Simulation summary

Calculations on kotoite (Mg3B2O6) with PBEsol yield an average volume per atom of 9.3 Å^3/atom. In experiments on Mg3B2O6 (Pnnm), the volume is 9.29 Å³/atom (diffraction).